Simulation summary

## alpha-VO(SO4)
the RPA on the volume (on r2SCAN's orbitals) results
RPA atomic volume: 11.38 Å³ per atom
expt.: volume 11.48 Å³/atom (diffraction)

## C15 CsBi2
the RPA on the volume (on r2SCAN's orbitals) results
RPA atomic volume: 37.26 Å³ per atom